| Formula | Symmetry | Theory | Remark | Result | lab value |
|---|---|---|---|---|---|
| Pd4AuO5 | P42/m | r2SCAN | - | maximum local magnetic moment 0.30 Bohr magnetons; magnetization 0.00 T; unsigned degree of spin polarisation at EF 0.00 %; energetic preference for ferromagnetism over the lowest-lying alternative ordering -10 meV per magnetic atom | - |
| Bi2MnTe4 | R-3m | r²SCAN+rVV10 | - | maximum local magnetic moment 4.47 Bohr magnetons; magnetization 0.00 T; energetic preference for ferromagnetism over the lowest-lying alternative ordering -2 meV per magnetic atom | ordered moment = 4.04 μB (for Mn, 10 K, neutron powder diffraction) |
| CoNi | Pmma | r2SCAN | - | maximum local magnetic moment 2.04 Bohr magnetons; magnetization 1.45 T; unsigned degree of spin polarisation at EF 52 %; energetic preference for ferromagnetism over the lowest-lying alternative ordering 102 meV per magnetic atom | Co0.5Ni0.5 (alloy, Fm-3m): saturation moment per atom = 1.14 μB; CoNi (Fm-3m): ordered moment = 1.8 μB (for Co, neutron diffraction) |
| Mn2Ge3O8 | C2/m | r²SCAN+U | - | maximum local magnetic moment 4.19 Bohr magnetons; magnetization 0.00 T; energetic preference for ferromagnetism over the lowest-lying alternative ordering -3 meV per magnetic atom | - |
| MnFeGe | I4mm | r2SCAN | - | maximum local magnetic moment 3.27 Bohr magnetons; magnetization 1.65 T; unsigned degree of spin polarisation at EF 39 %; energetic preference for ferromagnetism over the lowest-lying alternative ordering 68.6 meV per magnetic atom | - |
| Zn2MnO3 | Cmc21 | HSE06 | - | maximum local magnetic moment 4.06 Bohr magnetons; magnetization 0.00 T; energetic preference for ferromagnetism over the lowest-lying alternative ordering -39 meV per magnetic atom | - |
| gamma-FeO(OH) | Cmc21 | r²SCAN+U+rVV10 | - | maximum local magnetic moment 3.97 Bohr magnetons; magnetization 0.00 T; energetic preference for ferromagnetism over the lowest-lying alternative ordering -106 meV per magnetic atom | FeO(OH) (α (goethite), Pnma): ordered moment = 4 μB (for Fe); FeO(OH) (goethite, Pnma): saturation magnetisation = 0.0025 T (weak parasitic ferromagnetism, approximate) |
| Ba6NiIn2 | P21/c | r2SCAN | - | maximum local magnetic moment 0.32 Bohr magnetons; magnetization 0.06 T; unsigned degree of spin polarisation at EF 92 %; energetic preference for ferromagnetism over the lowest-lying alternative ordering 81 meV per magnetic atom | - |
| CoRh2O4 | P21/m | r²SCAN+U | - | maximum local magnetic moment 2.49 Bohr magnetons; magnetization 0.00 T; energetic preference for ferromagnetism over the lowest-lying alternative ordering -7 meV per magnetic atom | CoRh2O4 (cubic spinel, Fd-3m): ordered moment = 3.11 μB (for Co, 4 K, neutron powder diffraction) |
| TbFe6Sn4 | R-3m | r2SCAN | 4f moments left out; the magnetic order is undecided | maximum local magnetic moment 2.86 Bohr magnetons; magnetization 0.00 T; unsigned degree of spin polarisation at EF 0.00 %; energetic preference for ferromagnetism over the lowest-lying alternative ordering -1 meV per magnetic atom | - |
| FeBe2Al4 | Cmmm | r2SCAN | - | maximum local magnetic moment 0.34 Bohr magnetons; magnetization 0.03 T; unsigned degree of spin polarisation at EF 33 %; energetic preference for ferromagnetism over the lowest-lying alternative ordering 6.3 meV per magnetic atom | - |
| La2NdTe3 | P-62m | r2SCAN | 4f moments left out | maximum local magnetic moment 0.33 Bohr magnetons; magnetization 0.15 T; unsigned degree of spin polarisation at EF 11 %; energetic preference for ferromagnetism over the lowest-lying alternative ordering 7 meV per magnetic atom | - |
| RaNiO3 | P4mm | r2SCAN | - | maximum local magnetic moment 1.21 Bohr magnetons; magnetization 0.37 T | - |
| AlNbO3 | P-1 | r2SCAN | - | maximum local magnetic moment 0.14 Bohr magnetons; magnetization 0.00 T | - |
| V2WO6 | P321 | r²SCAN+U | - | maximum local magnetic moment 1.56 Bohr magnetons; magnetization 0.49 T; energetic preference for ferromagnetism over the lowest-lying alternative ordering 13 meV per magnetic atom | V2WO6 (P42/mnm): ordered moment = 0.9 μB (for V, neutron powder diffraction) |
| VWO4 | P2/c | r²SCANh | - | maximum local magnetic moment 2.11 Bohr magnetons; magnetization 0.00 T; energetic preference for ferromagnetism over the lowest-lying alternative ordering -60 meV per magnetic atom | - |
| Be2CrTe3 | P2/m | r2SCAN | - | maximum local magnetic moment 3.70 Bohr magnetons; magnetization 0.00 T; energetic preference for ferromagnetism over the lowest-lying alternative ordering -15.7 meV per magnetic atom | - |
| V2CoNi4 | C2/m | r2SCAN | the magnetic order is undecided | maximum local magnetic moment 1.49 Bohr magnetons; magnetization 0.19 T; unsigned degree of spin polarisation at EF 6 %; energetic preference for ferromagnetism over the lowest-lying alternative ordering 1 meV per magnetic atom | - |
| LiCu2Mn5Te8 | P-4m2 | r2SCAN | - | maximum local magnetic moment 4.32 Bohr magnetons; magnetization 0.55 T; unsigned degree of spin polarisation at EF 100 %; energetic preference for ferromagnetism over the lowest-lying alternative ordering 28 meV per magnetic atom | - |
| GdW2O6N | Pa-3 | r2SCAN | the magnetic order is undecided | maximum local magnetic moment 6.86 Bohr magnetons; magnetization 0.37 T; energetic preference for ferromagnetism over the lowest-lying alternative ordering 0.0 meV per magnetic atom | - |
| Mg3VS4 | P-6m2 | r²SCAN+rVV10 | - | maximum local magnetic moment 2.29 Bohr magnetons; magnetization 0.00 T; energetic preference for ferromagnetism over the lowest-lying alternative ordering -235 meV per magnetic atom | - |
| K2NiF4-type Ba2RuO4 | I4/mmm | r2SCAN | the magnetic order is undecided | maximum local magnetic moment 1.15 Bohr magnetons; magnetization 0.22 T; unsigned degree of spin polarisation at EF 92 %; energetic preference for ferromagnetism over the lowest-lying alternative ordering 3 meV per magnetic atom | - |
| Y3Zr2In3 | P63/mcm | r2SCAN | - | maximum local magnetic moment 0.64 Bohr magnetons; magnetization 0.00 T; unsigned degree of spin polarisation at EF 0.00 %; energetic preference for ferromagnetism over the lowest-lying alternative ordering -32 meV per magnetic atom | - |
| MgAl2Ti5N9H2 | R3m | r2SCAN | - | maximum local magnetic moment 0.12 Bohr magnetons; magnetization 0.03 T; unsigned degree of spin polarisation at EF 23 % | - |